compound & symmetry & system & observed & functional & remark & result \\
\hline
HfIrAgSn & #119 & - & - & r2SCAN & doubtful: the gap is so narrow that the bands may be inverted & harmonic mean of the directional hole effective masses 0.320 m0 \\
Mg2Cd3Se5 & #119 & - & - & PET-OMAD-S (machine-learned potential) & - & C44 19.92 GPa; Poisson's ratio (Voigt–Reuss–Hill average) 0.375; longitudinal sound velocity vl (polycrystalline) 3.763 km/s; vt (polycrystal) 1.685 km/s; Debye temperature from elastic constants 187.9 K \\
B2CTe & #122 & - & - & GW (G0W0 from HSE06) & - & calculated Eg (direct) 1.166 eV \\
Cu3SbTe4 & #121 & - & - & r2SCAN+D3(BJ) & - & DOS within ~0.2 eV of EF 0.280 states/eV per atom \\
BeHg3S4 & #121 & (001) biaxial strain, ε = +0.5% & - & HSE06 & - & calculated E_gap 1.38 eV \\
Ce2Co2Si5Ge & Amm2 & - & - & SevenNet-l3i5 (machine-learned potential) & - & vt (polycrystal) 2.699 km/s; Debye temperature from elastic constants 355.3 K \\
BaAg2P4 & #70 & - & - & PBEsol & - & formation energy from the elements -0.31 eV per atom \\
CaWO4 & I41/a & +1.5% uniaxial strain along [001] & unstrained CaWO4 (I41/a): volume = 13.02 Å³/atom (298 K, diffraction) & OFR2 & - & volume per atom 12.9 A^3/atom \\
LaZrSbO6 & #149 & - & - & r2SCAN+D3(BJ)-ATM & without LO-TO splitting & ω_max(Γ) 661 1/cm \\
CaPdAg & #74 & in the CaPdCu lattice & - & r2SCAN & - & ⟨dNN⟩ 2.753 Å; average of the 6 shortest interatomic distances from the Ag site 2.621 Å \\
Ni3Ga & #139 & - & - & r2SCAN & - & ρλ figure of merit for basal-plane transport 10.52 10⁻¹⁶ Ω m²; out-of-plane (c-axis) ρλ product 5.976 10⁻¹⁶ Ω m² \\
LaZn3 & #194 & - & - & HSE06 & - & DOS within ~0.2 eV of EF 0.562 states/eV per atom \\